Within PET-OMat-S (machine-learned potential), YRu2GeSi in I4mm is found to have a shear modulus (Hill average) of 67.08 GPa, a Young's modulus (Hill average) of 174.0 GPa, an elastic constant C11 of 241.5 GPa, an elastic constant C12 of 98.32 GPa, an elastic constant C13 of 100.9 GPa and an elastic constant C33 of 204.0 GPa.
CaIn2Te4 in I4/m was studied in mBEEF, where its calculated band gap equals 1.62 eV.
Within r2SCAN meta-GGA, trigonal AlPbO3 in P-31m, #162 is found to have a density of 6.279 g/cm³, a mean distance to the nearest neighbour of 1.935 Å, a lattice constant a of 5.058 Å, a lattice constant c of 6.738 Å and a mean distance from the Pb site to its 3 nearest neighbours of 2.086 Å.
Within r2SCAN meta-GGA, monoclinic CaAuInGa in C2/m, #12 (under 3 GPa pressure) is found to have a longest distance from Ga to its first shell of neighbours of 3.027 Å and a change in volume of -3.885 %.
orthorhombic ScPd2 in Fddd, #70 was studied in r2SCAN meta-GGA, where its lattice constant a equals 5.064 Å, its lattice constant b equals 8.388 Å, its lattice constant c equals 9.354 Å, its density equals 8.620 g/cm³ and its mean distance to the nearest neighbour equals 2.749 Å.
cubic ScAlF6 in Fm-3m, #225 was studied in r2SCAN+D3(BJ), where its calculated smallest direct gap equals 7.377 eV.
Within HSE06 hybrid DFT, trigonal In3N2P in P3m1, #156 (uniaxial strain ε = +3% along [11-20]) is found to have a density of states within about 0.4 eV of the Fermi level of 0.048 states/eV per atom, an energy relative to the unstrained cell of 5.921 meV/atom and a uniaxial stress, positive in tension of 3.463 GPa.
Within r2SCAN+D3(BJ), tetradymite Bi2Te2S is found to have a calculated smallest direct gap of 0.605 eV. As measured, it has a band gap of 0.22 eV (polycrystal, from the Seebeck coefficient against temperature).